Simulation summary

HSE06 hybrid DFT predicts that zinc-blende CdS (F-43m) has a V/N of 25.5 A^3/atom. Experimentally, it has a volume of 24.81 Å³/atom (diffraction).

r2SCAN meta-GGA gives hexagonal V5Ge3 (P63/mcm, no. 193) (-1% uniaxial strain along [1-100]) (remark: doubtful) a length of lattice vector a of 7.216 Å, a cell parameter along the c axis of 4.949 Å, a volumetric mass density of 6.984 g/cm^3, a mean nearest-neighbor separation of 2.472 Å, a shortest Ge–neighbor distance in the first coordination shell of 2.463 Å and a largest Ge–ligand distance in the first coordination shell of 2.962 Å. Experimentally, unstrained V5Ge3 (D8_8 type, P63/mcm) has a = 7.273, c = 4.958 Å (hot-pressed specimen with 40 at-% Ge, X-ray diffraction).

BEEF-vdW predicts that Co7Au (Fm-3m) (on the lattice of Co7Cu) has an average DOS within approximately ±0.2 eV of the Fermi level of 1.186 states/eV per atom, a spin polarization around the Fermi energy of -79.06 %, a Hill shear modulus of 107.4 GPa, a VRH Young's modulus of 283.4 GPa, a second-order elastic constant C11 of 335.0 GPa and a second-order elastic constant C12 of 224.3 GPa.

HSE06+D3(BJ) gives triclinic C7H5Br2NO2 (P-1, no. 2) a calculated lowest direct band-gap energy E_dir of 3.843 eV and a harmonic average of the effective mass of holes over crystal directions of 2.930 m₀.

PET-MAD-S 1.6 (machine-learned potential) gives orthorhombic Ca2SnO4 (Pbam, no. 55) (+3% biaxial strain in the (010) plane, other dimensions held) a ΔE vs. the undeformed cell of 20.54 meV atom⁻¹ and an average of the two in-plane principal stresses (tension taken as positive) of 7.804 GPa.

MS-B86bl gives tetragonal Tl2MnSiSe4 (I-42m, no. 121) a maximum local spin moment of 4.394 μ_B.

DFT-LDA gives rocksaline MgWN2 (+2% biaxial strain in the (0001) plane, other dimensions held) a harmonic average of the effective mass of holes over crystal directions of 0.356 m₀.

r2SCAN meta-GGA predicts that Hf3NbO8 (Cmmm) (+1% uniaxial strain along [001]) (remark: doubtful: a missing or small moment may come from starting with too little spin, or none) has an average DOS within approximately ±0.4 eV of the Fermi level of 0.408 states/eV per atom.

DFT (PBEsol) predicts that Sc6ZrTi (Pmm2) has an average DOS within approximately ±0.2 eV of the Fermi level of 1.690 states/eV per atom, a spin polarization around the Fermi energy of -8.74 % and a maximum local spin moment of 0.579 μ_B.

HSE06 hybrid DFT predicts that trigonal Rb3Cs3Cd6AsP5 (P31m, no. 157) has a calculated lowest direct band-gap energy E_dir of 0.857 eV and a harmonic average of the effective mass of holes over crystal directions of 0.157 m₀.

HSE06 hybrid DFT gives tetragonal PbTiO3 (P4mm, no. 99) (+2.25% shear strain between [110] and [001]) a mean nearest-neighbor separation of 1.960 Å, a shortest O–neighbor distance in the first coordination shell of 1.716 Å and a largest O–ligand distance in the first coordination shell of 1.986 Å.

SOGGA gives rhombohedral HgCd6S3Se4 (R3m, no. 160) (remark: doubtful: it includes the strain energy of another functional's geometry) a formation enthalpy of -0.40 eV atom⁻¹.

HSE06 hybrid DFT predicts that tetragonal Ag2ZnSiS4 (I-4, no. 82) (-1.5% biaxial strain in the (001) plane) has a calculated energy band gap of 2.85 eV. Experiment gives unstrained Ag2ZnSiS4 (monoclinic, Pc) a band gap of 3.28 eV (direct).

BEEF-vdW gives tetragonal LuAg4 (I4/m, no. 87) a calculated energy band gap of 0.00 eV.

ωB97X predicts that trigonal Mg4Zn4Se7Te (P3m1, no. 156) has a calculated energy band gap of 5.98 eV.

DFT-LDA predicts that monoclinic ZrSi2GeO8 (Cm, no. 8) (remark: doubtful: it includes the strain energy of another functional's geometry) has a formation enthalpy of -2.78 eV atom⁻¹.

DFT-LDA predicts that trigonal Co2Al2Si (P-3m1, no. 164) (remark: doubtful: it includes the strain energy of another functional's geometry) has a formation enthalpy of -0.63 eV atom⁻¹.

G0W0+BSE predicts that orthorhombic ZnHF (Pmn21, no. 31) (on the lattice of MgHF) has a binding energy of the lowest Q = 0 exciton of 0.609 eV, a photon energy of the first optically allowed exciton resonance of 3.921 eV, a strong optical absorption onset E_onset at 10 μm⁻¹ of 3.767 eV, a reflectance (589 nm) of 13.42 % and a refractive index at 589 nm of 2.156.

rVV10 predicts that MoReS4 (Pmmn) has a bulk modulus K of 51 GPa.

HSE06 hybrid DFT predicts that Lu2Zn3Si (Fmmm) has an average DOS within approximately ±0.4 eV of the Fermi level of 0.408 states/eV per atom.

vdW-DF2 predicts that hexagonal Ni5Cu (P-6m2, no. 187) (-1.5% biaxial strain in the (0001) plane) has a magnetization M of 0.40 Bohr magnetons per atom.

DFT-LDA gives trigonal Ca2YSe3 (P-3m1, no. 164) (on the lattice of Ca2YS3) a calculated energy band gap of 0.00 eV.

DFT (PBEsol) gives hexagonal Nb3Hf3GeSi2 (P-62m, no. 189) (on the lattice of Zr3Hf3GeSi2) an average DOS within approximately ±0.2 eV of the Fermi level of 0.529 states/eV per atom.

BLYP predicts that CdHg3S4 (P-43m) has a longitudinal wave velocity of the polycrystalline aggregate of 3.206 km/s, a polycrystalline transverse sound velocity of 1.597 km/s and a Debye temperature derived from elastic moduli of 174.4 K.

r2SCAN meta-GGA gives triclinic Mg3ZnAl2P2N8 (P1, no. 1) a V/N of 10.6 A^3/atom.

r2SCAN meta-GGA predicts that monoclinic MnTiVO4 (Cm, no. 8) (+0.8% biaxial strain in the (010) plane) has a spin polarization around the Fermi energy of -17.68 % and a maximum local spin moment of 4.368 μ_B.

DFT (PBEsol) predicts that CuInSe2 (R-3m) has a lowest Γ-point phonon frequency excluding acoustic modes (imaginary reported as negative) of 57.11 cm^-1.

HSE06 hybrid DFT gives monoclinic Cu2CdGeS4 (C2, no. 5) a volumetric mass density of 4.528 g/cm^3 and a mean nearest-neighbor separation of 2.301 Å. As measured, Cu2CdGeS4 (orthorhombic, Pmn21) has a density of 4.6 g/cm³ (from X-ray cell).

HSE06 hybrid DFT predicts that Rh6Pt (C2/m) (+1.6% uniaxial strain along [010], other dimensions held) has a calculated energy band gap of 0.00 eV.

r2SCAN+rVV10 predicts that orthorhombic Ga2S2ClI (Pmm2, no. 25) (remark: doubtful) has a harmonic average of the effective mass of holes over crystal directions of 0.473 m₀.

DFT-LDA gives orthorhombic MnFe3PdPt5 (Pmm2, no. 25) (remark: not the ground state) a magnetization M of 1.35 Bohr magnetons per atom.

PET-MAD-S 1.6 (machine-learned potential) predicts that Ca2Zn2S3Se (P3m1) has a formation enthalpy of -1.46 eV atom⁻¹.